compound, symmetry, system, method, remark, result, observed
AlB2N3, Imm2, +1% biaxial strain in the (010) plane, HSE06, -, calculated E_g^dir 4.899 eV, -
CuAg2Mo2, I4mm, "ε_[001] = +0.8%, uniaxial", r2SCAN, -, avg. transverse strain ε_T -0.260 %, -
zinc-blende aluminium nitride, -, "(001)-plane biaxial strain: +3%, cell clamped out of plane", HSE06, -, calculated E_g^dir 4.913 eV, "AlN (F-43m): smallest direct gap = 5.93 eV (film, spectroscopic ellipsometry)"
ordered ZnS0.75Se0.25, Pmm2, -, r2SCAN, without LO-TO splitting, highest-frequency Γ mode without LO–TO splitting 329 cm⁻¹, -